First-principles data

trigonal GaGeP [P3m1, No. 156] was studied in HSE06, where its calculated band gap E_g equals 1.46 eV. Within HSEsol, monoclinic ZnTi3O7 [Cc, No. 9] is found to have a calculated band gap E_g of 3.99 eV. monoclinic CuInSn2S4 [P21, No. 4] was studied in HSE06, where its calculated band gap E_g equals 1.61 eV. triclinic (C2H6)(CH4)(HCl)2(PCl2F) [P-1, No. 2] was studied in HSE06, where its calculated band gap E_g equals 5.91 eV. c-Zr3N4 [I-43d] was studied in r2SCAN+rVV10, where its calculated band gap E_g equals 0.99 eV. In the lab, it shows a band gap of 1.6 eV (cubic Th3P4 type, direct; spectroscopy combined with theory, soft X-ray spectroscopy). Within DD-RSH-CAM with spin-orbit coupling, wurtzite Ge0.5Si0.5 is found to have a calculated band gap E_g of 0.81 eV. Experiment gives Ge0.5Si0.5 (alloy, amorphous) an optical gap of 1.45 eV (film, hydrogenated a-Si,Ge:H, about 50 at.% Ge, glow discharge, Tauc plot). Within HSE06, monoclinic KTl2Pt2Ir3Te10 [C2/m, No. 12] is found to have a calculated band gap E_g of 0.31 eV. orthorhombic K2B2S5 [Pnma, No. 62] was studied in HSE06, where its calculated band gap E_g equals 4.03 eV. tetragonal Rh2MoO6 [P42/mnm, No. 136] was studied in r2SCANh, where its calculated band gap E_g equals 0.39 eV. orthorhombic ordered LuI0.5Br2.5 [Fdd2, No. 43] was studied in HSE06, where its calculated band gap E_g equals 4.81 eV. Within HSE06, cubic K4Ga4Sn12Ge7 [P-43n, No. 218] is found to have a calculated band gap E_g of 1.09 eV. Within an optimally tuned hybrid with spin-orbit coupling, rhombohedral CaInF3 [R3m, No. 160] is found to have a calculated band gap E_g of 5.50 eV. cubic NF3 [Pa-3, No. 205] was studied in rev-vdW-DF2, where its calculated band gap E_g equals 6.38 eV. cubic ordered Mg0.75Zn0.25O [Pm-3m, No. 221] was studied in r2SCAN+rVV10, where its calculated band gap E_g equals 3.05 eV. Within r2SCAN+rVV10, monoclinic K5OCl [C2/c, No. 15] is found to have a calculated band gap E_g of 0.00 eV. Within HSE06, orthorhombic Sr2AgHgCdV3O12 [Ibca, No. 73] is found to have a calculated band gap E_g of 3.58 eV. Within DD-r2SCANH with spin-orbit coupling, spinel ZnSc2O4 is found to have a calculated band gap E_g of 5.95 eV. Within r2SCAN+rVV10, monoclinic MgP3Te [P21, No. 4] is found to have a calculated band gap E_g of 0.44 eV. 2H-WTe2 [P63/mmc, No. 194] was studied in HSE06, where its calculated band gap E_g equals 1.44 eV. When WTe2 (1T', 6-layer polytype) is measured, the band gap is 0.06 eV (quantum spin Hall monolayer on bilayer graphene/6H-SiC, ARPES). hexagonal BaLa4Si3O13 [P-6, No. 174] was studied in DD-r2SCANH with spin-orbit coupling, where its calculated band gap E_g equals 7.64 eV. Within HSE06+D3, hexagonal ordered W0.52Mo0.48Se0.96S1.04 [P-6, No. 174] is found to have a calculated band gap E_g of 1.52 eV. Within HSE06, monoclinic CaBe2Sb2 [C2/m, No. 12] is found to have a calculated band gap E_g of 0.57 eV. Within HSE06, tetragonal ScTiSbO6 [P42nm, No. 102] is found to have a calculated band gap E_g of 3.69 eV. Within HSE06, rhombohedral ordered BeSe0.8S0.2 [R3m, No. 160] is found to have a calculated band gap E_g of 3.35 eV. Within HSE06, tetragonal SrSe3 [P-4, No. 81] is found to have a calculated band gap E_g of 1.97 eV. Within HSE06, cubic Cs2Pt [Pn-3m, No. 224] is found to have a calculated band gap E_g of 0.71 eV. orthorhombic Ba2FeSbS5 [Pnma, No. 62] was studied in HSE06, where its calculated band gap E_g equals 2.26 eV. In the lab, it shows a band gap of 0.95 eV (orthorhombic Pnma, powder, UV-vis-NIR absorption). Within HSE06, ZnAl2SiAs4 [I-42m] is found to have a calculated band gap E_g of 1.94 eV. cubic Cs2Mg2(SO4)3 [P213, No. 198] was studied in HSE06, where its calculated band gap E_g equals 7.83 eV. monoclinic K2CdGeTeSeS2 [Cm, No. 8] was studied in r2SCANh, where its calculated band gap E_g equals 2.62 eV. GeSe [Cmc21] was studied in r2SCAN+D4, where its calculated band gap E_g equals 0.92 eV. As measured, GeSe (Pnma) has a band gap of 1.2 eV (optical). orthorhombic MgB2C2 [Cmce, No. 64] was studied in HSE06, where its calculated band gap E_g equals 1.89 eV.